* zirconium nitride (ZrN) [P63/mmc], P(N) center, 12.5% P: r²SCAN lattice constant a 3.256 Å, lattice constant c 5.602 Å, mean distance from the doped site to its 6 nearest neighbours 2.469 Å, change in volume per atom 6.686 %
* magnesium cadmium zinc telluride (MgCdZnTe3) [P3m1], Ga(Zn) center, 1 in 4: GGA-PBE (remark: doubtful: the moment doesn't fit the electron count, so bands are partly filled on this k-mesh) net spin moment of the cell 0.556 μB, largest spin moment on one atom 0.116 μB
* β-GaS [P63/mmc], sheet, 1 layer: DFT-LDA cleavage energy 0.2 J/m²
* epsilon-FeSi-type NiSi(001), 8.9 Å film: r²SCAN work function 4.8 eV [experiment: NiSi (Pnma): work function = 4.84 eV]
* CdBiO2Cl [P21/m]: PBE+D3(BJ) shear modulus (Hill average) 18.71 GPa, Young's modulus (Hill average) 49.48 GPa, Poisson's ratio (Hill average) 0.322
* copper thallium selenide (Cu2TlSe2) [I4/mmm], (100) surface, 7.6 Å film: GGA-PBE density of states within about 0.2 eV of the Fermi level 0.542 states/eV per atom
* TaSi3C4 [P3m1]: GGA-PBE lattice constant a 3.154 Å, lattice constant c 10.67 Å
* lanthanum iridium boride (LaIr3B2) [P6/mmm]: r²SCAN lattice constant a 5.570 Å, lattice constant c 3.100 Å [experiment: a = 5.546, c = 3.115 Å (300 K, powder XRD)]